{"compound": "ordered MgS₀.₂₅Se₀.₅Te₀.₂₅", "space_group": "Cm", "method": "DFT (r2SCAN)", "formation energy from the elements [eV per atom]": -1.39}
{"compound": "Hg3Bi2S2Cl8", "space_group": "C2/m", "method": "r²SCAN+rVV10", "remark": "doubtful: it includes the strain energy of another functional's geometry", "formation energy from the elements [eV per atom]": -0.93}
{"compound": "ordered ZnSe₀.₄Te₀.₆", "space_group": "I4̄m2", "method": "DFT (PBE)", "formation energy from the elements [eV per atom]": -0.54}
{"compound": "Ta₂CrFe₃", "space_group": "Cmcm", "method": "DFT (PBE)", "formation energy from the elements [eV per atom]": -0.19}
{"compound": "Ca₂In₃As₃", "space_group": "P4mm", "method": "DFT (r2SCAN)", "formation energy from the elements [eV per atom]": -0.52}
{"compound": "LuS", "space_group": "F4̄3m", "method": "DFT (r2SCAN)", "formation energy from the elements [eV per atom]": -1.75, "lab value": "LuS (Fm-3m): formation enthalpy = -416.6 kJ/mol (powder, 298 K, Knudsen effusion mass spectrometry with Gibbs-Duhem integration)"}
{"compound": "CdZn₂SnSe₂Te₂", "space_group": "Cmm2", "method": "DFT (r2SCAN)", "formation energy from the elements [eV per atom]": -0.47}
{"compound": "ScNbSe₂Te₂", "system": "2D sheet", "method": "DFT (PBE)", "formation energy from the elements [eV per atom]": -0.87}
{"compound": "PtAg₃", "space_group": "Pm3̄m", "method": "DFT (PBEsol)", "formation energy from the elements [eV per atom]": 0.01}
{"compound": "In₅GaP₆", "space_group": "Pm", "method": "PET-OMat-S (machine-learned potential)", "formation energy from the elements [eV per atom]": -0.25}
{"compound": "ordered SnHf₀.₅Zr₀.₅O₃", "space_group": "P4/mmm", "method": "DFT (PBEsol)", "formation energy from the elements [eV per atom]": -2.47}
{"compound": "alpha-MnAs", "method": "MACE-MPA-0 (machine-learned potential)", "formation energy from the elements [eV per atom]": -0.28, "lab value": "formation enthalpy = -56.9 kJ/mol, or -0.295 eV/atom (298.15 K)"}
{"compound": "CoFeF₅", "space_group": "P2₁/c", "method": "PBE+U", "formation energy from the elements [eV per atom]": -2.50}
{"compound": "Sr₂NbSnO₆", "space_group": "P4/mmm", "method": "LAK", "remark": "doubtful: it includes the strain energy of another functional's geometry", "formation energy from the elements [eV per atom]": -2.78}
{"compound": "CaTiPd4P4", "space_group": "C2/m", "method": "DFT (PBE)", "formation energy from the elements [eV per atom]": -0.66}
{"compound": "KCuO", "space_group": "P6₃/mmc", "method": "SevenNet-0 (machine-learned potential)", "formation energy from the elements [eV per atom]": -0.64}